[DFT (r2SCAN)] antiperovskite Pr3InN(110): workfunction = 2.27 eV
[DFT (r2SCAN)] YPtSn in P-62m, hexagonal: average vacancy-set energy = 1.67 eV
[DFT (r2SCAN)] NaCuO2 in C2/m, monoclinic: atomic volume = 11.3 Å³ per atom [expt.: volume = 11.45 Å³/atom (diffraction)]
[r2SCAN+rVV10] MgZn3Te4 in I-42m: compression modulus = 48 GPa
[DFT (r2SCAN)] CsCl-type CoSi in Pm-3m, cubic: highest magnetic moment on any atom = 0.97 μ_B, spontaneous magnetization = 0.51 T, abs(P(EF)) = 41 %, energy advantage of parallel spin alignment over the best alternative arrangement = 61 meV per magnetic atom
[DFT (r2SCAN)] AlB2-type ScB2(10-12) in P6/mmm, hexagonal: workfunction = 3.87 eV [expt.: ScB2 (P6/mmm): work function = 2.8 eV (Richardson value, stabilized emission, thermionic emission)]
[DFT-PBEsol] ZrNbC2 in R-3m: average surface energy γ_avg of the Wulff particle = 1.701 J/m², area fraction of the dominant facet family in the Wulff shape = 100 %, equilibrium crystal shape (ECS) flatness = 1, crystal elongation from the Wulff construction = 1, sphericity of the Wulff shape = 0.81, formation energy of a 5 nm nanoparticle = -0.611 eV atom⁻¹
[DFT (r2SCAN)] AgAuTeS3 in P2_1/c, monoclinic: atomic volume = 25.7 Å³ per atom
[r2SCAN0] Hf7NbO16 in P1, triclinic: ΔHf = -3.74 eV atom⁻¹
[DFT (r2SCAN)] Cu2MnAl Heusler alloy in Fm-3m, cubic: magnetic moment per atom = 0.94 Bohr magnetons per atom [expt.: saturation moment per atom = 0.9 μB (single crystal, 4 K, vibrating sample magnetometer)]
[DFT (r2SCAN)] Ca7Nb8VF48 in P-1, triclinic: atomic volume = 17.1 Å³ per atom
[optB86b-vdW] AsTe2 in C2, monoclinic: density = 5.97 g cm⁻³, formation energy with respect to competing phases = 51 meV/atom
[a hydrogen-like model (on r2SCAN's band mass)] Ga27As26N in P1, Se on As's site (remark: a hydrogen-like estimate): HSE06 donor ionization energy = 0.01 eV, deepest defect level from the nearest band edge (HSE06) = 0.01 eV
[DFT (r2SCAN)] Ho3CO2 in C2/c, monoclinic: density = 10.44 g cm⁻³, formation energy with respect to competing phases = -24 meV/atom, density of states at the Fermi energy = 0.18 per eV per atom
[DFT (r2SCAN)] Zr2Co17 in R-3m, rhombohedral: compression modulus = 190 GPa
[DFT (r2SCAN)] CaLaCu4(102) in Immm, orthorhombic: specific surface energy = 1.00 J/m²
[DFT (r2SCAN)] FePt2 in I41/amd, elements: metals: minimum swap energy ΔE_swap over pairs of unlike atoms = 0.38 eV
[DFT (r2SCAN)] AgBiTe2 in R-3m: density = 8.01 g cm⁻³, formation energy with respect to competing phases = 26 meV/atom, atomisation energy per atom = 2.61 eV atom⁻¹ [expt.: AgBiTe2 (phase not stated): density = 8.14 g/cm³ (X-ray density)]
[DFT (r2SCAN)] Ho2Ni3Si5(101) in Ibam, orthorhombic: r²SCAN adsorption energy of O = -1.32 eV, r²SCAN adsorption energy of C = 2.08 eV, carbon adsorption energy minus oxygen adsorption energy with the r2SCAN meta-GGA functional = 3.40 eV
[hybrid DFT (HSE06)] AlTaO4 in C2/m, monoclinic: calculated energy gap = 5.81 eV
[hybrid DFT (HSE06)] Cd(IO3)F in P2_12_12_1, orthorhombic: calculated smallest direct band-gap energy Eg,dir = 5.57 eV, density = 5.70 g cm⁻³, formation energy with respect to competing phases = -19 meV/atom
[DFT (r2SCAN)] Ti5SiSb2 in I4/mcm, (100) surface (remark: on (100), with the saddle 1.06 eV below the gas): dissociative adsorption barrier of gas-phase H2O (r2SCAN) = 0.00 eV
[DFT (r2SCAN)] Ti5Ir(031) in Cmmm, orthorhombic: workfunction = 3.44 eV
[DFT (r2SCAN)] Mg3WO6 in R-3, rhombohedral: r2SCAN electronic dielectric constant = 3.81
[a search for surface states (r2SCAN)] MgBeTe2 in I-42d, tetragonal (remark: may differ on a face or cut of like energy): calculated Eg(surface, semilocal) = 2.58 eV
[DFT (r2SCAN)] AgMgGaSe3 in C222_1, orthorhombic: r2SCAN electronic dielectric constant = 6.14
[DFT (r2SCAN)] Al4Sb3N in P-43m, cubic: ΔHf = -0.23 eV atom⁻¹
[DFT (r2SCAN)] Er3Cu4Ge4 in Immm, orthorhombic: density = 9.28 g cm⁻³, formation energy with respect to competing phases = -33 meV/atom, density of states at the Fermi energy = 0.19 per eV per atom
[r2SCAN+rVV10] Zn2GaPN4 in Pmn2_1, orthorhombic: magnetic moment per atom = 0.00 Bohr magnetons per atom
[DFT (r2SCAN)] Ca3ScCrO6 in R-3c: calculated smallest direct band-gap energy Eg,dir = 2.69 eV
[DFT (r2SCAN)] Ti15IrS32 in R3m: density = 3.44 g cm⁻³, formation energy with respect to competing phases = 32 meV/atom, atomisation energy per atom = 4.99 eV atom⁻¹, density of states at the Fermi energy = 0.19 per eV per atom
[DFT (r2SCAN)] Fe5CoAl6 in P2/m, monoclinic: compression modulus = 118 GPa